Calculated properties

## FeCoAs2O8 (C2)
PBE+U results
maximum site-projected spin moment: 4.290 μB

## TiVO$_3$ (R$\bar{3}$, no. 148), -1% isotropic strain within the (0001) plane
PBE results
remark: not the ground state
maximum site-projected spin moment: 1.398 μB
energy difference ΔE with respect to the unstrained lattice: 2.094 meV atom⁻¹
mean in-plane stress (negative in compression): -3.051 GPa

## VSnO4 (Cmmm)
PBE+U results
maximum site-projected spin moment: 1.032 μB

## MnBi$_2$O$_6$ (P4$_2$/mnm, no. 136)
PBE+U results
maximum site-projected spin moment: 3.330 μB

## GdFeCo$_3$B (P6/mmm, no. 191)
PBE+U results
maximum site-projected spin moment: 7.010 μB

## LuCr6Si6 (P6/mmm)
PBE results
maximum site-projected spin moment: 0.000 μB

## LiMn$_3$Fe$_4$O$_{12}$ (Im$\bar{3}$, no. 204)
PBE+U results
maximum site-projected spin moment: 4.160 μB

## orthorhombic perovskite calcium manganite
PW91 results
remark: not the ground state
maximum site-projected spin moment: 2.646 μB
lab value: ordered moment 2.6 μB (perovskite, for Mn, neutron diffraction)

## K4MgFe3F12 (Cmmm)
r²SCAN results
maximum site-projected spin moment: 3.720 μB

## SrBiFeMnO$_6$ (R3, no. 146), ε = -4.5% along [0001], all other strain components zero
PBE results
maximum site-projected spin moment: 3.806 μB
energy difference ΔE with respect to the unstrained lattice: 18.52 meV atom⁻¹
uniaxial stress σ (positive in tension): -10.97 GPa

## Gd$_2$Mn$_{12}$As$_3$P$_4$ (P$\bar{6}$, no. 174)
PBE+U results
maximum site-projected spin moment: 6.960 μB

## LiMnCu$_2$F$_7$ (P$\bar{1}$, no. 2)
r²SCAN results
maximum site-projected spin moment: 4.570 μB

## CdMnSeTe (Cm, no. 8)
PBE results
maximum site-projected spin moment: 4.066 μB

## Tl2CrO2F (P-3m1)
r²SCAN results
maximum site-projected spin moment: 2.970 μB

## Zr$_9$V$_4$Cr (P6$_3$/mmc, no. 194)
PBE results
maximum site-projected spin moment: 0.000 μB

## Li$_3$Fe$_3$PdO$_8$ (R$\bar{3}$m, no. 166), -0.8% isotropic strain within the (0001) plane
AM05+U results
maximum site-projected spin moment: 4.271 μB

## MnGa$_4$ (Im$\bar{3}$m, no. 229)
PBEsol results
maximum site-projected spin moment: 1.054 μB
lab value: ordered moment 0.8 μB (for Mn, at 1.5 K, by neutron powder diffraction, on a polycrystal)

## CaCr$_3$Ni$_4$O$_{12}$ (Im$\bar{3}$, no. 204)
PBE+U results
maximum site-projected spin moment: 2.920 μB

## Bi2FeAlO6 (C2/m)
SCAN results
remark: doubtful
maximum site-projected spin moment: 3.962 μB

## Gd$_3$Au$_6$Al$_2$ (Im$\bar{3}$m, no. 229)
PBE+U results
maximum site-projected spin moment: 7.000 μB

## TiHf$_2$VO$_8$ (P2, no. 3), with the lattice vectors of TiHf$_2$NbO$_8$
PBEsol results
maximum site-projected spin moment: 0.953 μB

## K$_2$Fe$_3$O$_4$ (C2/c, no. 15)
PBE+U results
maximum site-projected spin moment: 3.700 μB

## BiFeO2S (P4mm)
PBE results
maximum site-projected spin moment: 3.385 μB

## CdCoF4 (Cmmm), spins ferromagnetic
rSCAN results
maximum site-projected spin moment: 2.761 μB

## MnFeC$_2$O$_6$ (R$\bar{3}$, no. 148)
LDA+U results
maximum site-projected spin moment: 4.657 μB

## Co$_3$ZnF$_8$ (P2/m, no. 10)
r²SCAN results
maximum site-projected spin moment: 2.705 μB

## Co$_2$V$_4$O$_{13}$ (C2/m, no. 12)
r²SCAN results
maximum site-projected spin moment: 2.530 μB

## BiFe2AlO6 (R3), +2.4% shear strain between [1-100] and [0001]
LDA results
maximum site-projected spin moment: 3.881 μB

## Li$_3$Fe$_3$MnO$_8$ (R$\bar{3}$m, no. 166)
r²SCAN results
maximum site-projected spin moment: 4.110 μB

## Mo4Cr2TlO17 (P-3m1)
PBE+U results
maximum site-projected spin moment: 2.240 μB

## MnHgS$_2$ (P3m1, no. 156), with the lattice vectors of CdHgS$_2$
r²SCAN results
maximum site-projected spin moment: 4.339 μB

## La$_2$MnSnO$_6$ (Fm$\bar{3}$m, no. 225), P = 10 GPa
PBE results
maximum site-projected spin moment: 3.575 μB